Computed values

Experimentally, LiI (NaCl structure, Fm-3m) has a band gap of 6.1 eV. G0W0 with spin-orbit coupling predicts that lithium iodide (LiI) (space group #129) has a calculated band gap of 6.3 eV.
HSE06 gives phenacite-type zinc germanate a net moment of 0.0 μB/atom.
phonons alone in PBEsol, with the spins held in order, at 300 K gives ordered Fe7Ga0.5Al0.5 (space group #65) a phonon-limited mean free path of electrons at 300 K of 5.5 nm and a phonon-limited resistivity at 300 K of 28.30 μΩ cm.
r2SCANh predicts that Au4SiO8 (space group #115) has a calculated band gap of 1.7 eV.
As measured, YPO4 (I41/amd) has a thermal conductivity of 12.02 W/(m K) (polycrystal, 98% dense, 293 K, from thermal diffusivity and specific heat). Boltzmann equation in r2SCAN gives monazite-type yttrium phosphate a share of the lattice thermal conductivity that is tunnelling between modes at 300 K by the Boltzmann equation in r2SCAN of 11.45 %, a ratio of the best direction's lattice thermal conductivity to the worst's at 300 K by the Boltzmann equation in r2SCAN of 1.16, a lattice thermal conductivity in its worst direction at 300 K by the Boltzmann equation in r2SCAN of 3.39 W/(m K), a mean width of the phonons, as a share of their frequency, at 300 K by the Boltzmann equation in r2SCAN of 1.77 %, a mean lattice thermal conductivity at 300 K by the Boltzmann equation in r2SCAN of 3.72 W/(m K) and a mean lattice thermal conductivity in r2SCAN at 300 K in grains of 20 nm of 2.2 W/(m K).
When Ba2Bi3 (Immm) is measured, the volume is 38.43 Å³/atom (293 K, diffraction). r2SCAN gives Ba2Bi3 (space group #220) a volume of 43 Å³/atom.
r2SCAN+rVV10 gives InGa2Se3S (space group #9) a density of 4.77 g/cm³, an energy above competing phases of 38 meV/atom and a cohesive energy of 3.51 eV/atom.
HSE06 predicts that NiPtO3 (space group #161) (temperature: 300) (remark: without scattering by spins) has a lattice thermal conductivity in its best direction at 300 K by the Boltzmann equation in HSE06 of 47.85 W/(m K), a mean lattice thermal conductivity with one isotope of each element at 300 K by the Boltzmann equation in HSE06 of 45.19 W/(m K), a lattice thermal conductivity along a at 300 K by the Boltzmann equation in HSE06 of 42.89 W/(m K), a lattice thermal conductivity along b at 300 K by the Boltzmann equation in HSE06 of 42.89 W/(m K) and a lattice thermal conductivity along c at 300 K by the Boltzmann equation in HSE06 of 47.85 W/(m K).
HSE06 gives Cs2Hg2ZnSnSb4 (space group P3m1) a density of 5.95 g/cm³ and an energy above competing phases of 73 meV/atom.
r2SCAN+U predicts that the (-213) surface plane of Cu3Ta7O19 (space group #2) (remark: perhaps lowered by a distortion) has a surface energy of 1.2 J/m2.
PBEsol gives V3B8 (space group #12) a calculated band gap of 0.0 eV.
r2SCAN predicts that CoRhAl6 (space group #157) (spin-orbit: if heavy) has a phonon-limited resistivity at 300 K along the best direction in r2SCAN, with any correction for spin-orbit coupling of 15.62 μΩ cm, a ratio of the highest to the lowest resistivity by direction in r2SCAN, with any correction for spin-orbit coupling of 1.58, a phonon-limited resistivity at 77 K by Ziman's formula in r2SCAN, with any correction for spin-orbit coupling of 2.43 μΩ cm, a rise of the phonon-limited resistivity with temperature at 300 K in r2SCAN, with any correction for spin-orbit coupling of 0.380 % per K, a Drude lifetime of the electrons at 300 K in r2SCAN, with any correction for spin-orbit coupling of 20.4 fs and a plasma energy in r2SCAN of 3.67 eV.